DFT results

Task: estimate the EAM (force field) result for Fe2CoPtNi4 (Pmmm, orthorhombic).
Answer: shear modulus (Hill average) 59.80 GPa, Young's modulus (Hill average) 160.9 GPa, Poisson's ratio (Hill average) 0.345, longitudinal speed of sound in a polycrystal 4.797 km/s, transverse speed of sound in a polycrystal 2.333 km/s and elastic Debye temperature 347.3 K

Q: What does PET-OMat-S (machine-learned potential) give for HfCrTaN3 (P3m1)?
A: The shear modulus (Hill average) is 120.5 GPa, the Young's modulus (Hill average) is 313.8 GPa, the elastic constant C11 is 440.5 GPa, the elastic constant C12 is 175.9 GPa, the elastic constant C13 is 201.4 GPa and the elastic constant C33 is 343.4 GPa.

In experiments on Sn (I41/amd), the shear modulus is 21 GPa. In experiments on Sn (tetragonal, I41/amd), the Young's modulus is 54.3 GPa (polycrystal).
Q: What does PET-OMat-S (machine-learned potential) give for tin (P63/mmc, hexagonal)?
A: The shear modulus (Hill average) is 18.29 GPa, the Young's modulus (Hill average) is 46.69 GPa, the elastic constant C11 is 61.35 GPa, the elastic constant C12 is 26.22 GPa, the elastic constant C13 is 17.35 GPa and the elastic constant C33 is 68.87 GPa.

Q: What does PET-MAD-S 1.6 (machine-learned potential) give for ordered W1.5Mo1.5BP (Amm2, orthorhombic)?
A: The shear modulus (Hill average) is 87.24 GPa and the Young's modulus (Hill average) is 236.6 GPa.

Q: What does PET-OMAD-S (machine-learned potential) give for TaV2WCN3 (P3m1, trigonal)?
A: The shear modulus (Hill average) is 210.5 GPa, the Young's modulus (Hill average) is 518.1 GPa, the elastic constant C11 is 548.8 GPa, the elastic constant C12 is 170.0 GPa, the elastic constant C13 is 188.7 GPa and the elastic constant C33 is 718.4 GPa.

Q: What does PET-OMat-S (machine-learned potential) give for Ba2Ca3As2O2 (I4/mmm, tetragonal)?
A: The shear modulus (Hill average) is 26.57 GPa, the Young's modulus (Hill average) is 66.06 GPa, the elastic constant C11 is 95.76 GPa, the elastic constant C12 is 40.70 GPa, the elastic constant C13 is 18.22 GPa and the elastic constant C33 is 59.00 GPa.

Task: estimate the PET-OMat-S (machine-learned potential) result for Pt2HfSi (P21/m, monoclinic) (remark: doubtful: it relaxed to a cell whose proportions differ from the given one's by over 8%).
Answer: shear modulus (Hill average) 23.64 GPa and Young's modulus (Hill average) 67.25 GPa

Experiment gives BN (F-43m) a shear modulus of 405 GPa (cubic, polycrystal, 298 K), a Young's modulus of 890 GPa (cubic, polycrystal, sintered single-phase compact), a C11 of 820 GPa (cubic (c-BN)), a C12 of 190 GPa and a C44 of 480 GPa (cubic).
Task: estimate the r2SCAN+D4 result for BN (F-43m).
Answer: shear modulus (Hill average) 406.4 GPa, Young's modulus (Hill average) 908.7 GPa, elastic constant C11 828.4 GPa, elastic constant C12 180.6 GPa and elastic constant C44 472.9 GPa

Task: estimate the PET-OMat-S (machine-learned potential) result for ordered Hf0.5Zr0.5 (P-6m2, hexagonal).
Answer: shear modulus (Hill average) 48.05 GPa, Young's modulus (Hill average) 123.8 GPa, elastic constant C11 161.9 GPa, elastic constant C12 63.00 GPa, elastic constant C13 60.20 GPa and elastic constant C33 188.2 GPa

Q: What does GFN1-xTB (tight binding) give for ordered GaP0.8As0.2 (Imm2, orthorhombic) (on the lattice of Al5P4As)?
A: The shear modulus (Hill average) is 40.18 GPa and the Young's modulus (Hill average) is 104.6 GPa.

Q: What does PET-OMAD-S (machine-learned potential) give for TaHfN (P4/nmm, tetragonal)?
A: The shear modulus (Hill average) is 71.36 GPa, the Young's modulus (Hill average) is 189.1 GPa, the elastic constant C11 is 308.0 GPa, the elastic constant C12 is 188.7 GPa, the elastic constant C13 is 120.3 GPa and the elastic constant C33 is 210.0 GPa.

Task: estimate the PBE result for ordered In0.25Ga0.25Al0.5Sb (Cm, monoclinic).
Answer: shear modulus (Hill average) 26.06 GPa, Young's modulus (Hill average) 65.45 GPa, Poisson's ratio (Hill average) 0.256, Vickers hardness (empirical estimate) 3.935 GPa and longitudinal speed of sound in a polycrystal 4.085 km/s